Crystal & Symmetry & lab value & Method & Computed band gap [eV] \\
\hline
SrB$_{6}$ & Pm$\bar{3}$m, no. 221 & band gap 1.0 eV (cubic hexaboride (CaB6 type), 20 K, ARPES) & r2SCAN & 0.00 \\